Calculated properties

compound  symmetry  theory  remark  formation enthalpy [eV/atom]  expt.
AgInTe₂  P4/mmm  r²SCAN+D4  -  -0.24  AgInTe2 (I-42d): formation enthalpy = -115.1 kJ/mol (powder, 298 K, solid-state EMF at 420-489 K)
HgPbTe₂  P-4m2  PET-OMat-S+D3(BJ) (machine-learned potential)  -  -0.06  -
Ga₄Se₃S  P3m1  r²SCAN+D3(BJ)  -  -0.72  -
La₂BiAlO₆  P4/mmm  PBEsol  -  -2.46  -
SrMgTi2O6  I-42m  MACE-MPA-0 (machine-learned potential)  -  -3.07  -
HfZrVN₃  P3m1  r2SCAN  doubtful  -1.68  -
InGaAlSb₃  P3m1  optB88-vdW  -  -0.17  -
InGa₃Al₂P₆  Pm  PBE  -  -0.45  -
cubic perovskite SrZrO₃  -  SevenNet-l3i5+D3(BJ) (machine-learned potential)  -  -3.27  SrZrO3 (Pnma): formation enthalpy = -1767.3 kJ/mol (298 K)
Eu₃CoSi₂Ge  C2/m  PBE+U  -  -0.46  -
GaAlAsSb  R3m  LDA  doubtful: it includes the strain energy of another functional's geometry  -0.24  -
PbHgSeTe  P3m1  PBE  -  -0.22  -
Pb₂GeSiO₈  C2/m  LDA  -  -1.76  -
WMo₃O₁₂  Pm  PBE  doubtful: it includes the strain energy of another functional's geometry  -1.91  -
Zr₃GeSn₂  Cm  MACE-MPA-0 (machine-learned potential)  -  -0.46  -
K₂NiSe₂O₆  R-3m  PBE+U  -  -1.61  -